formula	space group	method	remark	result	observed
tetragonal F1 Pr1 Se1	P4/nmm	SevenNet-l3i5 (machine-learned potential)	-	ΔE_f -2.91 eV/atom	-
Bi2Te3-type indium(III) telluride	R-3m	rVV10	-	V/N 32.2 A^3/atom	In2Te3 (F-43m): volume = 35.18 Å³/atom (diffraction)
Fr2NbSeCl5	I4mm	r²SCANh	-	computed energy band gap 2.59 eV	-
monoclinic Hf1 Mo1 S8 Sn2	C2/m	DFT-PBEsol	without LO-TO splitting	ω_max(Γ) 337 cm-1	-